DFT results

A 2D form of BiSbTe₃ [C2/m, monoclinic] (2L) was studied in PBEsol+D3, where its EA equals 4.35 eV.
the marcasite FeTe₂(001) surface (9.7 Å slab) was studied in LDA (remark: doubtful: it includes the strain energy of another functional's geometry), where its E_surf equals 1.22 J/m^2.
Within PBE, a neutral indium-on-scandium antisite (InSc) (site 1 of 4) in YSc₄InN₆ [C2, monoclinic] (36-atom supercell, referenced to the pure elements) is found to have an E_form of 4.57 eV.
A neutral Pd vacancy in MnPd [Pm-3m] (32-atom cell, Mn-rich) was studied in PET-OMat-S (machine-learned potential), where its E_form equals 1.32 eV.
InGaAl2P3N [Pm] was studied in LDA (remark: doubtful: it includes the strain energy of another functional's geometry), where its formation energy equals -0.48 eV atom⁻¹.
Experimentally, InSe (layered, R3m) has an electron affinity of 4.45 eV (few layers). A sheet of gamma-InSe [R3m] (2 layers) was studied in PBE+D3(BJ), where its EA equals 4.61 eV.
Within RPBE, a neutral Ir vacancy in IrO2 [P42/mnm] (24-atom cell, O-rich) (remark: doubtful: it includes the strain energy of another functional's geometry) is found to have an E_form of 0.32 eV.
GeCr₂SiTe₆ [R3, rhombohedral] was studied in MACE-MPA-0+D3(BJ) (machine-learned potential), where its Hill shear modulus equals 17.75 GPa, its Hill Young's modulus E_H equals 44.19 GPa, its C11 equals 92.58 GPa, its C12 equals 31.48 GPa, its C13 equals 13.46 GPa and its C33 equals 23.24 GPa.
Within PBE, a 2D form of GeCrTe₃ is found to have an ionization energy of 4.84 eV.
Within PBEsol, the hcp Tb(0001) surface [P6₃/mmc, hexagonal] (5.6 Å slab) is found to have a net magnetic moment μ of 6.23 μB/atom.
Within WC, Re substituting for W (site 1 of 2) in W2MoCrC4 [Pmm2] (25% Re) is found to have a D(E) averaged from about 0.4 eV below to about 0.4 eV above E_F of 0.214 states/eV per atom.
A neutral As vacancy (next to 4 Hf and 2 Mo) in HfMoAs2 [Imm2] (36-atom cell, from the pure elements) was studied in r²SCAN (remark: doubtful: it includes the strain energy of another functional's geometry), where its E_form equals 3.46 eV.
the Cd₂SeTe(112̄0) surface [P3m1, trigonal] (11.1 Å slab) was studied in PBEsol, where its ionization energy equals 5.45 eV.
Within PBEsol, the PdNiGe₂(100) surface [Pmn2₁, orthorhombic] (3.5 Å slab) is found to have an E_surf of 1.29 J/m^2.
A neutral vacant tellurium site (VTe) (site 3 of 4) in ScSb₃Se₂Te₄ [Cm, monoclinic] (simulation box of 30 atoms) was studied in PBE+D3(BJ), where its average nearest-neighbor outward relaxation at the defect site equals -0.171 Å and its largest displacement magnitude among host-lattice atoms equals 0.386 Å.
Within PBEsol, Y2Ru3Co [R-3m] (remark: doubtful) is found to have a D(E) averaged from about 0.4 eV below to about 0.4 eV above E_F of 1.247 states/eV per atom and a spin polarisation of the electronic states near the Fermi level of -19.14 %.
The (001) surface of NaH [Fm-3m] (12.0 Å film) was studied in r²SCAN, where its EA equals 0.56 eV.
Within PBE, the tetragonal HfO₂(100) surface (3.6 Å slab) (remark: doubtful: it includes the strain energy of another functional's geometry) is found to have an E_surf of 0.86 J/m^2.
Within WC, the (100) surface of ZrPtSi2 [Pmn21] (8.1 Å film) (remark: doubtful: it includes the strain energy of another functional's geometry) is found to have an E_surf of 1.43 J/m^2.
When Nb3Sn (Pm-3n) is measured, the volume is 18.33 Å³/atom (diffraction). Within MACE-MPA-0 (machine-learned potential), cubic Nb₃Sn is found to have a cell volume per atom of 19.0 Å³/atom.
Within PBEsol, NaLi2Rh3O6 [C2/m] is found to have a highest Gamma-point phonon wavenumber of the calculated cell of 569.7 cm⁻¹ and a ΔE_mix vs. R3̄m NaRhO₂ and R3̄m LiRhO₂ of 15.85 meV atom⁻¹.
Within r²SCAN, the (001) surface of Fe4B3 [C2/c] (11.2 Å film) (remark: doubtful: it includes the strain energy of another functional's geometry) is found to have an E_surf of 3.34 J/m^2.
Within LDA, a 2D form of MnP₂SnSe₅S (remark: doubtful: the cell and its end members may not have kept one structure) is found to have a mixing enthalpy ΔH_mix with respect to MnP₂SnS₆ and MnP₂SnSe₆ in the same 2D structure of 1.128 meV atom⁻¹.
Measurements on ZrN (Fm-3m) find a work function of 3.9 eV. Within rev-vdW-DF2, the ZrN(101̄0) surface [P6₃/mmc, hexagonal] (11.1 Å slab) is found to have a work function Φ of 3.54 eV.